Task: estimate the DFT-PBEsol result for Cu2CdSnS2Se2 (P1).
Answer: cell volume per atom 22.4 Å3/atom

Task: estimate the DFT-r2SCAN result for Sc2In2GaN5 (R3m, rhombohedral).
Answer: cell volume per atom 11.5 Å3/atom

Q: What does PET-OMAD-S+D3(BJ) (machine-learned potential) give for fluorite-type SrCl2 (Fm-3m)?
A: The cell volume per atom is 26.5 Å3/atom.
Experimentally, it has a volume of 28.30 Å³/atom (diffraction).

Q: What does PET-OMAD-S+D3(BJ) (machine-learned potential) give for Cu2InAlS2Se2 (P1, triclinic) (at 4.5 GPa)?
A: The cell volume per atom is 19.3 Å3/atom.